{"formula": "Au6 Bi1 Ga1", "sg": "Pmm2", "xc": "LDA (VWN)", "electronic density of states near the Fermi level (within about 0.2 eV) [states/eV per atom]": 0.306}
{"formula": "Mo2 Re1 S1 Se5", "sg": "Cm", "case": "pressure: 4 GPa", "xc": "r²SCAN+D3(BJ)", "electronic density of states near the Fermi level (within about 0.2 eV) [states/eV per atom]": 0.431}
{"formula": "δ-Mn2O3", "experiment": "Mn2O3 (Pbca): ordered moment 4.2 μB (for Mn, 2 K, neutron powder diffraction)", "xc": "DFT-PBEsol", "electronic density of states near the Fermi level (within about 0.2 eV) [states/eV per atom]": 0.465, "spin polarization near EF [%]": 34.43, "largest single-site spin moment (m_max) [μ_B]": 4.058}
{"formula": "Ga1 La6 Lu1 O1", "sg": "F-43m", "xc": "LAK", "electronic density of states near the Fermi level (within about 0.2 eV) [states/eV per atom]": 0.918}
{"formula": "LaPdCuZn", "sg": "R3m", "case": "-0.5% biaxial strain in the (0001) plane", "xc": "WC", "electronic density of states near the Fermi level (within about 0.2 eV) [states/eV per atom]": 0.621, "⟨vF⟩ [10⁵ m/s]": 4.872}
{"formula": "ordered Zr3Hg0.5Zn0.5", "sg": "Pm-3", "xc": "OFR2", "electronic density of states near the Fermi level (within about 0.2 eV) [states/eV per atom]": 0.892}
{"formula": "Co1 Ir2 Nb1", "sg": "Amm2", "xc": "DFT (r2SCAN)", "electronic density of states near the Fermi level (within about 0.2 eV) [states/eV per atom]": 0.553, "Hill-averaged shear modulus GH [GPa]": 165.9, "Young's modulus (Voigt–Reuss–Hill average) [GPa]": 421.9, "Poisson's ratio (Voigt–Reuss–Hill average)": 0.272, "polycrystalline longitudinal sound velocity [km/s]": 5.760, "polycrystalline shear wave velocity [km/s]": 3.225}
{"formula": "Co2 Fe1 Rh1", "sg": "Pmm2", "xc": "PBEsol+SOC", "remark": "not the ground state", "electronic density of states near the Fermi level (within about 0.2 eV) [states/eV per atom]": 1.442, "largest single-site spin moment (m_max) [μ_B]": 2.448, "largest absolute orbital contribution to an atom's magnetic moment [μ_B]": 0.074, "relative total energy (I-4m2 phase taken as zero) [meV/atom]": 4.11}
{"formula": "Bi1 Ca2 O6 Pb1", "sg": "R3", "xc": "MS2", "electronic density of states near the Fermi level (within about 0.2 eV) [states/eV per atom]": 0.179}
{"formula": "As1 Co1 Pd1", "sg": "F-43m", "xc": "WC", "electronic density of states near the Fermi level (within about 0.2 eV) [states/eV per atom]": 0.838, "⟨vF⟩ [10⁵ m/s]": 3.048}
{"formula": "Ge2 Si1 Ti3 V2 Zr1", "sg": "Amm2", "xc": "vdW-DF-cx", "remark": "doubtful: the average over energy may be far from the value at the Fermi level itself, and can even change the other way", "electronic density of states near the Fermi level (within about 0.2 eV) [states/eV per atom]": 0.501}
{"formula": "C2 In1 Mg1 Zr4", "sg": "P-6m2", "xc": "hybrid DFT (HSE06)", "electronic density of states near the Fermi level (within about 0.2 eV) [states/eV per atom]": 0.399}
{"formula": "Ba2 In1 Sn1", "sg": "Cm", "case": "[100] axis strained by -4.5%, remaining dimensions unchanged", "xc": "DFT-PBEsol", "remark": "doubtful: it relaxed to a cell whose proportions differ from the given one's by over 8%", "electronic density of states near the Fermi level (within about 0.2 eV) [states/eV per atom]": 0.760, "⟨vF⟩ [10⁵ m/s]": 3.302, "strain energy [meV/atom]": 12.80, "σ_uniaxial (tensile > 0) [GPa]": -1.977}
{"formula": "Nb2MoRu4Ag", "sg": "P4/mmm", "case": "-2% biaxial strain in the (001) plane", "xc": "LDA (VWN)", "electronic density of states near the Fermi level (within about 0.2 eV) [states/eV per atom]": 0.828}
{"formula": "Ba1 Cu2 Eu1 F2 Se2", "sg": "P4mm", "case": "under biaxial strain of +1% in the (001) plane", "xc": "DFT-PBEsol", "electronic density of states near the Fermi level (within about 0.2 eV) [states/eV per atom]": 0.996, "spin polarization near EF [%]": 98.97, "largest single-site spin moment (m_max) [μ_B]": 6.626, "strain energy [meV/atom]": 0.869, "average in-plane stress (tensile positive) [GPa]": 0.875}
{"formula": "Co1 Fe1 Pd2", "sg": "Imm2", "xc": "SOGGA", "electronic density of states near the Fermi level (within about 0.2 eV) [states/eV per atom]": 0.957, "⟨vF⟩ [10⁵ m/s]": 2.566, "spin polarization near EF [%]": -69.99, "largest single-site spin moment (m_max) [μ_B]": 2.950}